DFT results

Crystal  Symmetry  Case  Functional  Remark  Result  experiment
L12 PdCu<sub>3</sub>  #221  (111) face, 8.4 Å thick  PBEsol  -  γ<sub>surf</sub> 1.66 J/m²  -
RuIr  #164  (10-11) face, 9.1 Å thick  r²SCAN  -  density of states within about 0.2 eV of the Fermi energy 1.198 states/eV per atom  -
Sr<sub>2</sub>HfZrO<sub>6</sub>  #87  (100) face, 11.5 Å thick  optB88-vdW  doubtful: it includes the strain energy of another functional's geometry  γ<sub>surf</sub> 1.47 J/m²  -
HfZr<sub>5</sub>N<sub>6</sub>  #2  Ti<sub>Zr</sub> defect (site 2 of 3), substituted fraction x = 1/10  PBEsol  -  density of states within about 0.4 eV of the Fermi energy 0.332 states/eV per atom  -
CaAu2Cd  Fm-3m  (110) surface, 9.7 Å film  PBEsol  -  γ<sub>surf</sub> 0.74 J/m²  -
Al2Ga2SbAs3  Cmm2  -  PBEsol  -  formation enthalpy -0.28 eV atom⁻¹  -
MgSn5O6  Pm  sheet, 1 layer  LDA  doubtful  IP 5.23 eV  -
ordered Si<sub>0.5</sub>Ge<sub>0.375</sub>Sn<sub>0.125</sub>  #156  neutral V<sub>Si</sub> defect (next to 3 Ge and 1 Si), supercell size: 32 atoms, reference: pure elements  PET-OMat-S (machine-learned potential)  -  formation enthalpy 2.53 eV  -
hexagonal close-packed osmium  -  ε<sub>biaxial</sub> = +1.5%, strain plane (0001)  PBEsol  -  density of states within about 0.4 eV of the Fermi energy 0.581 states/eV per atom  -
MnP-type chromium phosphide  #62  (100) face, 10.7 Å thick  PBE  doubtful  mean nearest-neighbour distance 2.314 Å; slab thickness d between the centres of the outermost atoms 9.840 Å; minimum distance between any two atoms 2.292 Å  -
ordered NiGe<sub>0.5</sub>Si<sub>0.5</sub>  #11  (010) face, 6.8 Å thick  PBEsol  -  γ<sub>surf</sub> 1.91 J/m²  -
LuGaAl<sub>6</sub>O<sub>12</sub>  #146  -  MACE-MPA-0 (machine-learned potential)  -  K<sub>0</sub> 209 GPa  -
SrSc<sub>2</sub>HfGe<sub>2</sub>  #107  (100) face, 6.3 Å thick  SevenNet-l3i5 (machine-learned potential)  -  γ<sub>surf</sub> 0.81 J/m²  -
ordered Mg<sub>0.5</sub>Zn<sub>0.5</sub>O  #8  (010) face, 6.5 Å thick  r²SCAN  -  conduction band minimum below the vacuum level 3.22 eV  -
CuI  P3m1  sheet, 4 layers  HSE06  -  calculated band-gap energy 2.95 eV  bulk CuI (sphalerite, F-43m): band gap 3.06 eV (298 K)
MgCdZn<sub>2</sub>O<sub>4</sub>  #8  -  PBEsol  -  unit-cell edge length a 12.21 Å; lattice constant b 3.319 Å; unit-cell parameter c 5.768 Å; volumetric mass density 5.338 g cm⁻³; mean nearest-neighbour distance 1.999 Å; conventional-cell β 118.0 °  -
ordered Si<sub>0.5</sub>Ge<sub>0.25</sub>Sn<sub>0.25</sub>  #6  In<sub>Sn</sub> defect (next to 1 Ge and 3 Si), +1.5% biaxial strain in the (010) plane ({11-20} of the parent hexagonal lattice), 1 in 8 substituted  PBE  -  calculated HOMO-LUMO energy gap ΔE<sub>HL</sub> 0.000 eV  -
δ-Al<sub>3</sub>Ni<sub>2</sub>  -  (10-10) face, 7.0 Å thick  PBE  doubtful: the k-mesh, or the interpolation on it, may be too coarse  density of states within about 0.2 eV of the Fermi energy 0.394 states/eV per atom  -
iron(II) selenide (FeSe)  #194  (10-10) face, 12.9 Å thick  LDA  doubtful: it includes the strain energy of another functional's geometry  γ<sub>surf</sub> 1.21 J/m²  -
InGaS2  R3m  sheet, 2 layers  vdW-DF  doubtful  IP 6.04 eV  -
CoAl<sub>3</sub>  #166  (11-20) face, 5.6 Å thick  LDA  doubtful: it includes the strain energy of another functional's geometry  γ<sub>surf</sub> 1.74 J/m²  -
RbAu<sub>4</sub>In<sub>2</sub>  #140  (101) face, 15.1 Å thick  r2SCAN+SOC  doubtful: it includes the strain energy of another functional's geometry  γ<sub>surf</sub> 0.62 J/m²  -
ScGaN2  R-3m  S substituting for N, 1 in 14  PW91  -  calculated width of the largest electronic gap close to E<sub>F</sub> 1.653 eV; calculated HOMO-LUMO energy gap ΔE<sub>HL</sub> 0.000 eV  -
LaYO3  P-3m1  -  LDA  -  formation enthalpy -3.78 eV atom⁻¹  -
1T-niobium diselenide  -  Bi<sub>Nb</sub> defect, 25% Bi-doped  optB88-vdW  -  density of states within about 0.4 eV of the Fermi energy 0.446 states/eV per atom  -
TaWS<sub>4</sub>  #187  vanadium replacing tantalum, substituted fraction x = 1/4  LDA  -  density of states within about 0.4 eV of the Fermi energy 0.349 states/eV per atom; cell spin magnetic moment 0.001 μ_B; highest spin magnetic moment among all atomic sites 0.001 μ_B  -
ordered Cd<sub>0.5</sub>Mg<sub>0.5</sub>Cl<sub>2</sub>  -  isolated sheet  PBE  -  unit-cell edge length a 3.769 Å; lattice constant b 6.572 Å; mean nearest-neighbour distance 2.559 Å; thickness t measured between outermost atomic centres 2.856 Å; average distance from Mg to its 6 nearest neighbors 2.546 Å  -
iron diantimonide (FeSb<sub>2</sub>)  #58  -  PET-OMat-S (machine-learned potential)  -  cell volume per atom 20.4 Å^3/atom  volume 20.32 Å³/atom (diffraction)
TaPO  #14  -  SevenNet-0 (machine-learned potential)  -  cell volume per atom 14.5 Å^3/atom  -
RuCuAl<sub>4</sub>  #166  (11-20) face, 8.2 Å thick  r²SCAN  -  E<sub>vac</sub> − E<sub>F</sub> 4.47 eV  -
MoAlB MAB phase  #63  neutral V<sub>B</sub> defect, 30 atoms/cell  PBEsol  -  density of states within about 0.4 eV of the Fermi energy 0.233 states/eV per atom  -
TaCu  #166  (11-20) face, 5.6 Å thick  WC  -  E<sub>vac</sub> − E<sub>F</sub> 3.41 eV  -